Simulation summary

According to HSE06, R-Nb2O5 (space group C2/m) has a calculated largest energy gap near the Fermi level of 3.719 eV and a calculated energy of the lowest unoccupied state relative to the highest occupied state of 3.719 eV. Experimentally, Nb2O5 (phase not stated) has a band gap of 3.4 eV (n-type).

At the r2SCAN level, InGaAl2N4 (space group P-42c) shows a calculated largest energy gap near the Fermi level of 2.549 eV and a calculated energy of the lowest unoccupied state relative to the highest occupied state of 2.549 eV.

According to r2SCAN0, a neutral vacancy on the Se sublattice (site 2 of 5) in monoclinic Zn5MgSSe5 (space group Cm) (36-atom cell) (remark: doubtful: the k-mesh, or the interpolation on it, may be too coarse) has a calculated largest energy gap near the Fermi level of 3.325 eV and a calculated energy of the lowest unoccupied state relative to the highest occupied state of 3.325 eV.

According to OFR2, trigonal FeRbS2O8 (space group P-3) (remark: not the ground state) has a calculated largest energy gap near the Fermi level of 1.303 eV and a calculated energy of the lowest unoccupied state relative to the highest occupied state of 1.303 eV.

According to HSE06, a neutral vacancy on the La sublattice in monoclinic lanthanum nickel zinc oxide La2NiZnO6 (space group C2/m) (40-atom cell) (remark: doubtful) has a calculated largest energy gap near the Fermi level of 0.610 eV and a total spin moment ms of the cell of 3 μB.

According to PBEsol+D3(BJ), Cs at the K position in tetragonal KBrF4 (space group I4/mcm) (1 in 4) has a calculated largest energy gap near the Fermi level of 2.976 eV and a calculated energy of the lowest unoccupied state relative to the highest occupied state of 2.976 eV.

According to TASK, Cs at the K position (site 2 of 3) in monoclinic ordered K1.5Na0.5CuP (space group Pm) (1 in 12) has a calculated largest energy gap near the Fermi level of 1.659 eV and a calculated energy of the lowest unoccupied state relative to the highest occupied state of 1.659 eV.

According to optB86b-vdW, Pb at the In position (site 2 of 3) in monoclinic Al2In3N3P2 (space group Cm) (1 in 9) has a calculated largest energy gap near the Fermi level of 0.234 eV and a calculated energy of the lowest unoccupied state relative to the highest occupied state of 0.000 eV.

At the HSE06 level, triclinic Hg2Cd4Mg2AsTe7 (space group P1) (middle pair) shows a calculated largest energy gap near the Fermi level of 1.365 eV and a calculated energy of the lowest unoccupied state relative to the highest occupied state of 0.000 eV.

At the HSE06 level, monoclinic ordered Cd0.5Hg0.5S0.75Te0.25 (space group Pm) shows a calculated largest energy gap near the Fermi level of 0.430 eV and a calculated energy of the lowest unoccupied state relative to the highest occupied state of 0.430 eV.

According to HSE06, P substituting for Se (site 1 of 6) in CdZn5Se6 (space group Cm) (1 in 18) has a calculated largest energy gap near the Fermi level of 2.099 eV and a calculated energy of the lowest unoccupied state relative to the highest occupied state of 0.000 eV. Experiment gives undoped CdZn5Se6 (alloy, F-43m) a band gap of 2.43 eV (295 K, free-exciton photoluminescence).

According to MGGAC, trigonal Zn2MgSe2Te (space group P3m1) has a calculated largest energy gap near the Fermi level of 1.696 eV and a calculated energy of the lowest unoccupied state relative to the highest occupied state of 1.696 eV.

At the HSE06 level, Zn substituting for Ga (site 1 of 6) in Ga6AlP3As4 (space group Imm2) (1 in 12) shows a calculated largest energy gap near the Fermi level of 1.735 eV and a calculated energy of the lowest unoccupied state relative to the highest occupied state of 0.000 eV.

According to optB86b-vdW, neutral Se on the S site (site 3 of 5) in monoclinic Pb7S5SeTe (space group Cm) (42-atom cell) has a calculated largest energy gap near the Fermi level of 0.426 eV and a calculated energy of the lowest unoccupied state relative to the highest occupied state of 0.426 eV.

At the Hartree-Fock level, S at the O position (4-fold site) in orthorhombic calcium platinum oxide Ca2PtO4 (space group Cmmm) (1 in 16) shows a calculated largest energy gap near the Fermi level of 11.02 eV and a calculated energy of the lowest unoccupied state relative to the highest occupied state of 11.02 eV.

At the HSE06 level, a neutral vacancy on the Se sublattice (site 2 of 3) in triclinic ordered BaSe1.5S0.5 (space group P1) (36-atom cell) shows a calculated largest energy gap near the Fermi level of 1.955 eV and a calculated energy of the lowest unoccupied state relative to the highest occupied state of 1.955 eV.

According to HSE06, monoclinic RuK2O2F4 (space group C2/m) has a calculated largest energy gap near the Fermi level of 3.223 eV and a calculated energy of the lowest unoccupied state relative to the highest occupied state of 3.223 eV.

At the HSE06 level, Cr substituting for Ta in M-type GdTaO4 (space group C2/c) (1 in 4) (remark: doubtful) shows a calculated largest energy gap near the Fermi level of 2.557 eV.

At the HSE06+D3(BJ) level, orthorhombic AgC4N3 (space group Ima2) shows a calculated largest energy gap near the Fermi level of 4.696 eV and a calculated energy of the lowest unoccupied state relative to the highest occupied state of 4.696 eV.

At the HSE06 level, Sn substituting for As (site 2 of 2) in In2Al3As4Sb (space group I-4m2) (1 in 12) shows a calculated largest energy gap near the Fermi level of 0.948 eV and a calculated energy of the lowest unoccupied state relative to the highest occupied state of 0.000 eV.

According to HSE06, In at the Pb position in triclinic sodium gold lead selenide NaAuPbSe2 (space group P-1) (1 in 6) has a calculated largest energy gap near the Fermi level of 0.694 eV and a calculated energy of the lowest unoccupied state relative to the highest occupied state of 0.000 eV.

At the AM05 level, neutral Ag on the Al site in tetragonal lithium silver aluminum selenide LiAgAl2Se4 (space group I-42m) (40-atom cell) shows a calculated largest energy gap near the Fermi level of 1.571 eV and a calculated energy of the lowest unoccupied state relative to the highest occupied state of 0.000 eV.

At the HISS level, rhombohedral ordered Cd0.6Hg0.4Se (space group R3m) shows a calculated largest energy gap near the Fermi level of 1.047 eV and a calculated energy of the lowest unoccupied state relative to the highest occupied state of 1.047 eV.

At the HSE06 level, Ca at the Mg position in orthorhombic lithium magnesium chloride Li2MgCl4 (space group Cmmm) (1 in 4) shows a calculated largest energy gap near the Fermi level of 7.303 eV and a calculated energy of the lowest unoccupied state relative to the highest occupied state of 7.303 eV.

At the r2SCANh level, triclinic P2S7 (space group P-1) shows a calculated largest energy gap near the Fermi level of 2.882 eV and a calculated energy of the lowest unoccupied state relative to the highest occupied state of 2.882 eV.

According to r2SCAN, Pd substituting for Ca in Ca2Al2O5 (space group Ima2) (1 in 8) (remark: doubtful) has a calculated largest energy gap near the Fermi level of 1.937 eV.

According to TPSSh, Cu2ZnGeTe4 (space group I-4) (remark: doubtful) has a calculated largest energy gap near the Fermi level of 0.390 eV.

According to CAM-B3LYP, As at the O position (site 2 of 3) in orthorhombic Y4S3O4 (space group Amm2) (1 in 12) (remark: doubtful) has a calculated largest energy gap near the Fermi level of 3.551 eV.

At the DD-r2SCANH level, tetragonal barium zirconium oxide BaZrO3 (space group I4/mcm) shows a calculated largest energy gap near the Fermi level of 5.611 eV and a calculated energy of the lowest unoccupied state relative to the highest occupied state of 5.611 eV. When BaZrO3 (cubic perovskite, Pm-3m) is measured, the band gap is 5.3 eV.

According to HSE06, Si at the Ga position (site 1 of 2) in orthorhombic ordered Ga0.375Al0.625As (space group Pmm2) (1 in 6) has a calculated largest energy gap near the Fermi level of 1.629 eV and a calculated energy of the lowest unoccupied state relative to the highest occupied state of 0.000 eV.

According to HSE06, a neutral vacancy on the Al sublattice (site 3 of 7) in orthorhombic Al7P3As3Sb (space group Imm2) (28-atom cell) has a calculated largest energy gap near the Fermi level of 1.084 eV and a calculated energy of the lowest unoccupied state relative to the highest occupied state of 0.000 eV.

According to rev-vdW-DF2, P at the Se position in rhombohedral Ag3NO3Se (space group R3c) (1 in 4) has a calculated largest energy gap near the Fermi level of 0.691 eV and a calculated energy of the lowest unoccupied state relative to the highest occupied state of 0.000 eV.